Simulation summary

GW (G0W0@r2SCAN) gives Ge2S3H2 (#148) (-0.75% equibiaxial strain in (0001)) a computed Eg of 4.5 eV.
DFT (PBEsol) predicts that CsCl-type AgCd (+0.75% equibiaxial strain in (001)) has a cell volume per atom of 18 Å3/atom. Experiment gives unstrained AgCd (Pm-3m) a volume of 18.46 Å³/atom (diffraction).
r2SCAN-L gives B2SbAs (#8) a cell volume per atom of 16 Å3/atom.
MACE-MPA-0 (machine-learned potential) predicts that Ni7Ag2 (#189) (in the Ni7Cu2 lattice) has an elastic tensor component C44 of 27.30 GPa, an isotropic Poisson ratio (VRH) of 0.421, a polycrystalline longitudinal elastic wave velocity vl of 5.887 km s⁻¹, a vt (polycrystal) of 2.171 km s⁻¹ and a θD^el of 328.6 K.
rVV10 gives Pb4Cd2O4BrCl3 (#1) (+0.75% equibiaxial strain in (010)) a cell volume per atom of 23 Å3/atom.
HSE06 hybrid DFT predicts that BaEr2PdO5 (#71) has a net spin moment of 0.8 μB per atom.
DFT (PBEsol) predicts that MnCo3Al2 (P-3m1) (+3% uniaxial strain along [0001]) has a net spin moment of 0.7 μB per atom.
DFT-LDA predicts that Co2PtAl4 (#166) has an E_f of -0.7 eV per atom.
HSE06 hybrid DFT gives wolframite-type MnMoO4 (#13) (-2.25% equibiaxial strain in (001)) a net spin moment of 0.8 μB per atom.
B3PW91 predicts that MgCd4STe4 (#119) (in the MgHg4STe4 lattice) has a computed Eg of 2.1 eV.
r2SCAN meta-GGA gives AlSe (#58) a cell volume per atom of 27 Å3/atom.
PBEsol+SOC predicts that Au4B (#166) has a D(E) averaged from about 0.2 eV below to about 0.2 eV above EF of 0.356 states/eV per atom.
GFN1-xTB (tight binding) gives Magnéli phase Ti9O17 (-2% equibiaxial strain in (010)) a cell volume per atom of 9 Å3/atom. Experiment gives unstrained Ti9O17 (P-1) a volume of 10.53 Å³/atom (diffraction).
vdW-DF3-opt1 predicts that monteponite (CdO) (under biaxial strain of +2% in the (001) plane, other dimensions fixed) has a D(E) averaged from about 0.2 eV below to about 0.2 eV above EF of 0.237 states/eV per atom and an average Fermi velocity of 2.244 10⁵ m/s.
WC predicts that Mg3BN3 (#123) (+0.75% equibiaxial strain in (100)) has an energy relative to the unstrained structure of 1.162 meV/atom and a direction-averaged in-plane stress σip (positive for tension) of 2.239 GPa.
HSE06 hybrid DFT predicts that IrCu (#141) has a cell volume per atom of 13 Å3/atom.
vdW-DF2 gives RuIr2Co2 (P-3m1) (spins parallel) a cell volume per atom of 14 Å3/atom.
DFT-LDA gives Zr2Ti3Ge4 (#14) a D(E) averaged from about 0.4 eV below to about 0.4 eV above EF of 0.634 states/eV per atom.
HSE06 hybrid DFT gives Co3Ge (#194) a computed Eg of 0.0 eV.
LAK gives HfSi4C5 (R3m) an electron effective mass of 0.51 m0.
HSE06 hybrid DFT predicts that Mg2BeZn2Te5 (I-4m2) (-2.4% uniaxial strain along [110]) (remark: doubtful: the cell may not be fully relaxed) has a computed Eg of 2.7 eV.
HSE06 hybrid DFT predicts that InAg2SnBi (C2/m) has an E_f of 0.1 eV per atom.
mBEEF gives UCdO4 (#166) (under biaxial strain of +4.5% in the (0001) plane, other dimensions fixed) (remark: doubtful: the result may have an error that comes from the set-up or the analysis) an electron effective mass of 4.29 m0.
HSEsol gives LaCa6 (R-3) a D(E) averaged from about 0.2 eV below to about 0.2 eV above EF of 1.211 states/eV per atom.